DFT results

1. Li6SiMoO8 [Pm, No. 6], +1.5% (001) biaxial strain: GGA-PBE atomic volume 11.1 Å³/atom
2. alpha-germanium(IV) nitride, +2% (0001) biaxial strain: r²SCAN atomic volume 12.8 Å³/atom
3. InGaScAs3 [P3m1, No. 156]: GGA-PBE atomic volume 27.4 Å³/atom
4. Ni3Ru2Al3 [Pmm2, No. 25]: revTPSS atomic volume 12.3 Å³/atom
5. GaAl3PSb2As [Pm, No. 6]: GGA-PBEsol atomic volume 25.0 Å³/atom
6. InGaSnO5 [P2/m]: GGA-PBE atomic volume 13.4 Å³/atom
7. SbFeO2F2 [C2/c, No. 15], +1% (100) biaxial strain: r²SCAN atomic volume 13.3 Å³/atom; vs measured: unstrained SbFeO2F2 (C2/c): volume 13.15 Å³/atom (293 K, diffraction)
8. MgZn7O8 [Pm, No. 6], +0.8% uniaxial deformation along [010]: PET-OMat-S (machine-learned potential) atomic volume 12.4 Å³/atom